| crystal | symmetry | system | experiment | method | remark | result |
|---|---|---|---|---|---|---|
| MoPd<sub>7</sub> | I4/mmm, tetragonal | - | - | MEAM (force field) | - | volume per atom 14.8 Å³ per atom |
| SiMnSe<sub>4</sub> | C2/m, monoclinic | - | - | DFT-r2SCAN | doubtful: it includes the strain energy of another functional's geometry | ΔH<sub>f</sub> -0.53 eV/atom |
| nitrogen | C2/c, monoclinic | - | N2 (Pa-3): optical gap 8.5 eV (film, 6 K, VUV absorption) | HSE06+D3 | - | calculated E<sub>g</sub> (direct) 9.789 eV |
| L21 MnCo<sub>2</sub>Si | - | +0.8% isotropic strain within the (001) plane | unstrained MnCo2Si (Heusler, Fm-3m): ordered moment 3.57 μB (for Mn) | SCAN | - | density of states within about 0.2 eV of the Fermi energy 0.281 states/eV per atom; average Fermi velocity 5.567 10⁵ m/s; degree of spin polarisation around E<sub>F</sub> 99.49 %; largest on-site spin moment 3.123 μ_B |
| Sn<sub>2</sub>ZrS<sub>3</sub>Te<sub>3</sub> | P3m1, trigonal | - | - | r²SCAN+rVV10 | - | volume per atom 27.5 Å³ per atom |
| Ti<sub>2</sub>CuAl<sub>3</sub> | P6<sub>3</sub>/mmc, hexagonal | +2.4% shear, axes [11-20] and [0001] | - | PET-OMat-S (machine-learned potential) | - | E<sub>strain</sub> 2.160 meV/atom; shear stress τ 1.894 GPa |
| Ca<sub>2</sub>In | Cmcm, orthorhombic | - | Ca2In (Pnma): volume 32.53 Å³/atom (diffraction) | MACE-MPA-0 (machine-learned potential) | doubtful: it relaxed to a cell whose proportions differ from the given one's by over 8% | volume per atom 32.4 Å³ per atom |
| VMn<sub>2</sub> | I4/mmm, tetragonal | - | - | TPSS | - | calculated energy gap 0.00 eV |
| BaGe<sub>3</sub>O<sub>4</sub> | P-62c, hexagonal | +0.8% isotropic strain within the (10-10) plane | - | evGW@r²SCAN | - | calculated energy gap 3.77 eV |
| TaVMo | Imma, orthorhombic | +2.4% shear, axes [010] and [001] | - | DFT-PBEsol | - | density of states within about 0.2 eV of the Fermi energy 0.472 states/eV per atom; E<sub>strain</sub> 2.271 meV/atom; shear stress τ 1.946 GPa |
| strontium metatantalate | P4/mmm, tetragonal | +1% isotropic strain within the (001) plane | - | HSE06+BSE | - | median ħω of optical transitions 6.419 eV |
| InAl4P2As3 | I-4m2 | - | - | DFT-r2SCAN | - | ΔH<sub>f</sub> -0.61 eV/atom |
| Ca<sub>2</sub>Rh<sub>3</sub>Pt | R-3m, rhombohedral | at 2.5 GPa | - | PBEsol+SOC | - | density of states within about 0.2 eV of the Fermi energy 0.821 states/eV per atom |
| orthorhombic RuF2Cl2 | Cmmm | on the lattice of RuF2Br2 | - | DFT-PBEsol | - | calculated energy gap 0.53 eV |
| cubic perovskite strontium metasilicate | - | -1.5% isotropic strain within the (001) plane | - | r²SCAN0 | - | calculated E<sub>g</sub> (direct) 7.246 eV; E<sub>strain</sub> 5.858 meV/atom; average in-plane normal stress (+ tensile, − compressive) -6.371 GPa |
| ordered WS0.5Se0.5Te | P3m1 | - | - | revTPSS | doubtful: it includes the strain energy of another functional's geometry | ΔH<sub>f</sub> -0.34 eV/atom |
| ZnN<sub>6</sub> | C2, monoclinic | +2.4% isotropic strain within the (010) plane | - | DFT-HSE06 | - | volume per atom 15.3 Å³ per atom |
| KLaSn2O6 | P4/mmm | - | - | DFT-PBEsol | - | mass density 6.339 g/cm³; avg. NN distance r<sub>NN</sub> 2.185 Å; lattice parameter a 4.048 Å; c-axis length 8.176 Å; average of the 6 shortest interatomic distances from the Sn site 2.046 Å |
| C<sub>10</sub>H<sub>4</sub>Cl<sub>2</sub>N<sub>4</sub>Te<sub>4</sub> | P2<sub>1</sub>/c, monoclinic | - | - | B3PW91 | - | calculated E<sub>g</sub> (direct) 2.020 eV |
| CdMg<sub>7</sub>S<sub>6</sub>Se<sub>2</sub> | P3m1, trigonal | +3% biaxial (0001) strain at constant perpendicular cell length | - | HSE06+BSE | - | refractive index n at 589 nm with electron-hole interaction 2.314 |
| RhSnTe | P21/c | - | - | DFT-HSE06 | - | shortest bond length from Te to its first coordination sphere 2.658 Å; distance from tellurium to the furthest atom in its first coordination sphere 2.921 Å |
| In2Cu3SnSb3 | Cm | - | - | DFT-PBEsol | - | density of states within about 0.2 eV of the Fermi energy 0.447 states/eV per atom |
| C<sub>12</sub>H<sub>12</sub>Br<sub>2</sub>Cl<sub>2</sub>CuN<sub>2</sub> | P-1, triclinic | +3% isotropic strain within the (001) plane | - | r²SCAN+D4 | - | magnetic moment per atom 0.03 μB per atom |
| MgAlInS<sub>2</sub>Te<sub>2</sub> | C2, monoclinic | - | - | PET-MAD-S 1.6 (machine-learned potential) | - | B<sub>0</sub> 33 GPa |
| ScCsSe<sub>2</sub> | R-3m, rhombohedral | - | - | DFT-r2SCAN | - | volume per atom 29.3 Å³ per atom |
| VMo<sub>2</sub>Mn<sub>6</sub>Si<sub>3</sub> | C2/m, monoclinic | - | - | SevenNet-l3i5 (machine-learned potential) | - | ΔH<sub>f</sub> -0.32 eV/atom |
| AuS | P21/c | - | - | MN12-SX | - | calculated energy gap 1.19 eV |
| monoclinic carbon tetrabromide | C2/c, monoclinic | at 8 GPa | - | vdW-DF2 | - | effective mass of electrons 1.54 m_0 |
| WNb2O6 | C222 | - | - | DFT-PBEsol | - | density of states within about 0.2 eV of the Fermi energy 0.700 states/eV per atom |
| SiCl<sub>3</sub> | R-3, rhombohedral | -0.8% isotropic strain within the (0001) plane | - | HLE17 | - | calculated E<sub>g</sub> (direct) 5.946 eV |
| C2Cl4N3P | Cmcm | at 6 GPa | - | PET-MAD-S 1.6+D3(BJ) (machine-learned potential) | without LO-TO splitting | maximum zone-center phonon frequency (no LO-TO splitting) 1563 cm⁻¹ |
| NbPt2Se4STe | Cm | - | - | DFT-PBEsol | - | calculated energy gap 0.00 eV |